Simulation summary

Hf2ZrCN2 (Imm2) | DFT-PBE | volume: 12.1 Å³ per atom
Pb2RbPBr2 (P-6m2), biaxially strained by -2% in the (0001) plane | DFT-r2SCAN | volume: 31.8 Å³ per atom
SnGe2SiO8 (C2) | SevenNet-0 (machine-learned potential) | volume: 16.4 Å³ per atom
ordered Hf0.5Zr0.5O2 (P-4m2), biaxially strained by -0.8% in the (110) plane | DFT-PBEsol | volume: 10.8 Å³ per atom
GaInSc2O6 (Cm), under uniaxial strain of +0.75% in the [010] direction | MACE-MPA-0 (machine-learned potential) | volume: 12.6 Å³ per atom
La-123 (Cu3LaBa2O7), 2.5 GPa | DFT-r2SCAN | volume: 13.5 Å³ per atom
AuMnP (P-62m) | DFT-PBE | volume: 16.5 Å³ per atom
MoHfCaO6 (P312) | MACE-MPA-0 (machine-learned potential) | volume: 13.8 Å³ per atom
Ni5CoFe4 (P4/mmm) | DFT-PBEsol | volume: 10.7 Å³ per atom
3R-MoS2 | GFN1-xTB (tight binding) (remark: doubtful: it relaxed to a cell whose proportions differ from the given one's by over 8%) | volume: 17.8 Å³ per atom; vs measured: volume 17.61 Å³/atom (diffraction)
ordered WSe0.5Te1.5 (P3m1), biaxially strained by +2.4% in the (0001) plane | DFT (LDA) | volume: 23.5 Å³ per atom
CuNi4Co3 (P3m1), biaxially strained by -2% in the (10-10) plane | MACE-MPA-0 (machine-learned potential) | volume: 10.8 Å³ per atom